Crystal; Space group; Case; Functional; Remark; Volume [Å³ per atom]; experiment
tetragonal ordered Sn0.3Si0.7; I-4m2; -; DFT-PBEsol; -; 23.8; -
cubic intermetallic TaCo2In; Fm-3m; -; DFT-PBEsol; -; 14.0; -
tetragonal barium palladium germanide (BaPdGe3); I4mm; -; DFT (LDA); -; 20.6; -
tetragonal ordered Cd0.5Zn0.5Te; P-4m2; -; DFT-r2SCAN; -; 31.8; -
tetragonal ordered In0.25Ga0.75P0.5Sb0.5; P-4m2; biaxially strained by -2% in the (001) plane; PET-MAD-S 1.6 (machine-learned potential); -; 25.3; -
monoclinic Cs2RbTlPd2S4; Cm; -; HSEsol; -; 27.0; -
TaVNi6; Cmmm; -; DFT-HSE06; -; 11.4; -
elpasolite Rb2NaInF6; -; -; PET-MAD-S 1.6 (machine-learned potential); -; 16.2; -
monoclinic intermetallic TiMo5; C2/m; -; DFT-PBEsol; -; 15.3; -
CaPd2AgZn2; P-3m1; -; DFT (LDA); -; 16.8; -
Mg2H2O3; P-3m1; -; PET-OMAD-S+D3(BJ) (machine-learned potential); -; 8.2; -
monoclinic copper silver aluminum sulfide (CuAg2Al3S6); C2; -; TM; -; 19.9; -
trigonal cesium thallium hafnium fluoride (CsTlHfF6); P312; -; PET-MAD-S 1.6 (machine-learned potential); -; 23.4; -
chalcopyrite AgAlS2; I-42d; -2% uniaxial strain along [001]; PET-OMAD-S (machine-learned potential); -; 20.6; unstrained AgAlS2 (I-42d): volume 20.80 Å³/atom (diffraction)
trigonal titanium tantalum carbide (Ti2TaC3); P-3m1; -; DFT-HSE06; -; 10.3; -
Ga2NP; R3m; +1.5% biaxial strain in the (0001) plane; HISS; -; 15.7; -
HgSe; P3221; -2.25% uniaxial strain along [1-100]; DFT-PBEsol; -; 25.1; unstrained HgSe (F-43m): volume 27.98 Å³/atom (diffraction)
rhombohedral ordered Si0.5Sn0.5; R-3m; -; DFT (LDA); -; 26.0; -
AuAgPb4; P4/mmm; -; DFT-HSE06; -; 28.4; -
tetragonal intermetallic Fe2Co3; I4/mmm; -; PET-OMat-S (machine-learned potential); -; 11.4; -
tetragonal CuBS2; I-42d; -; DFT-r2SCAN; -; 14.0; -
orthorhombic trifluorophosphine sulfide; Pmn21; -; r²SCAN+D3(BJ); doubtful: two programs disagree under rVV10; 18.3; -
Na3HF2; P-3m1; -; DFT-PBEsol; -; 12.8; -
Ag6AsPS8; Pm; -2.4% uniaxial strain along [100]; DFT-r2SCAN; -; 21.8; -
orthorhombic NbAsS; Immm; uniaxial [001] strain of -3%; DFT-HSE06; -; 17.4; -
δ-Al3Ni2; P-3m1; -2% uniaxial strain along [11-20]; DFT-r2SCAN; -; 13.4; -
cubic intermetallic CdRh2In; Fm-3m; -; r²SCAN+rVV10; -; 16.1; -
trigonal Ge2Y2S5; P-3m1; -; r²SCAN+rVV10; -; 22.9; -
C40 NbSi2; P6222; -; DFT-r2SCAN; -; 14.6; volume 14.60 Å³/atom (diffraction)
tetragonal cesium silver bromide (CsAgBr2); P4/nmm; -; DFT-PBEsol; -; 34.1; CsAgBr2 (Cmcm): volume 33.86 Å³/atom (diffraction)
monoclinic cadmium zinc selenide (Cd2ZnSe3); Cm; -; Stillinger-Weber (force field); -; 25.9; -
trigonal VMo2SiC4; P3m1; -; DFT-r2SCAN; -; 11.8; -